DFT results

compound	symmetry	system	expt.	method	remark	result
InAlGa2O6	R3, no. 146	-	-	SCAN	-	conduction-band effective mass 0.26 m_0
PdNi(10-10)	R-3m, no. 166	6.1-Å-thick slab	-	PW91	-	D(E) averaged from about 0.2 eV below to about 0.2 eV above EF 1.507 states/eV per atom; spin polarization P close to the Fermi level -77.02 %; maximum spin magnetic moment on a single atom 0.883 μB
gadolinium oxyselenide	P-3m1, no. 164	F dopant on an O site, 25% F-doped	undoped Gd2O2Se (P-3m1): band gap 3.6 eV (powder)	HSE06+D3(BJ)	-	calculated widest band gap in the vicinity of the Fermi level 2.623 eV; calculated E_gap (HOMO-LUMO) 0.208 eV; net spin magnetisation per cell 27 μB; maximum spin magnetic moment on a single atom 6.841 μB
SrMgInAg	I4/mmm, no. 139	-	-	MACE-MPA-0 (machine-learned potential)	-	cell volume per atom 26.4 Å³ per atom
wurtzite MgTe	P63mc	(10-10) surface, 11.9 Å film	bulk MgTe (β, wurtzite, P63mc): band gap 3.49 eV (direct)	SCAN	-	calculated band gap Eg 3.01 eV
ZrAs2	Pnma	(001) surface, 13.5 Å film	-	DFT-PBEsol	-	electron work function 4.28 eV
Sc6Se3TeS5	-	sheet	-	DFT-PBEsol	-	mean nearest-neighbour (NN) spacing 2.575 angstrom; vertical distance between the top and bottom atoms 6.398 angstrom; a-axis length 6.487 angstrom; average distance from Te to its 3 nearest neighbors 2.797 angstrom; average distance from S to its 3 nearest neighbors 2.605 angstrom
In2Ga2TeS3	R3m, no. 160	-	-	MACE-MPA-0+D3(BJ) (machine-learned potential)	-	highest Γ-point phonon frequency of the simulation cell 304.3 cm-1
WC-type tantalum monocarbide(11-20)	-	7.6-Å-thick slab	-	DFT-PBE	-	mean nearest-neighbour (NN) spacing 2.154 angstrom; slab thickness between the outermost nuclei 5.851 angstrom; minimum distance between any two atoms 2.049 angstrom
europium(II) oxide	-	(110) film, approximately 9 Å thick	-	DFT-HSE06	-	calculated band gap Eg 0.00 eV
AlB5As6	Pm, no. 6	-	-	DFT-PBEsol	-	calculated widest band gap in the vicinity of the Fermi level 0.386 eV; calculated E_gap (HOMO-LUMO) 0.386 eV
PtIn2	-	(111) film, thickness ~15 Å, Ga replacing the outermost In atoms	-	DFT-PBE	-	calculated band gap Eg 0.00 eV
lanthanum lutetium oxide	P3m1, no. 156	Hf dopant on a Lu site, substituted fraction x = 1/6	-	MACE-MPA-0 (machine-learned potential)	-	substitutional energy 0.54 eV
HZO(100)	Pmmn, no. 59	5.4-Å-thick slab	-	DFT-PBEsol	-	E_vac − E_CBM 2.17 eV
Co2GeSi	P2_1, no. 4	-	-	DFT-PBE	doubtful: it includes the strain energy of another functional's geometry	formation energy -0.29 eV atom⁻¹
ScGaN2	P3m1	(11-20) surface, 6.7 Å film	-	DFT-PBE	-	VBM depth below vacuum 4.51 eV
InBP2	P3m1	(11-20) surface, 3.7 Å film	-	DFT-PBEsol	-	VBM depth below vacuum 5.42 eV
tin(II) sulfide	-	sheet	-	DFT-PBE	-	E_vac − E_CBM 3.06 eV
TaSTe	R3m	sheet, 1 layer	-	rVV10	-	D(E) averaged from about 0.2 eV below to about 0.2 eV above EF 1.039 states/eV per atom
PZT 50/50	Pmm2, no. 25	-	-	SevenNet-0 (machine-learned potential)	-	cell volume per atom 14.5 Å³ per atom
KRb3Pd6Te8	C2, no. 5	-	-	DFT-PBE	-	hole effective mass mh* harmonically averaged over directions 0.738 m_0; alloy formation enthalpy from the Fddd parent compounds Rb2Pd3Te4 and K2Pd3Te4 0.612 meV/atom
SrPtGe3(100)	I4mm, no. 107	9.0-Å-thick slab	-	DFT-PBEsol	-	specific surface energy 0.86 J/m2
HfZrS3Se	Pm, no. 6	sheet, 1 monolayer	-	PBE0@PBE	-	calculated band gap Eg 2.39 eV
tin(IV) sulfide	I4_1/amd, no. 141	Cl dopant on a S site, substituted fraction x = 1/16	-	PET-OMAD-S (machine-learned potential)	-	substitutional energy -0.71 eV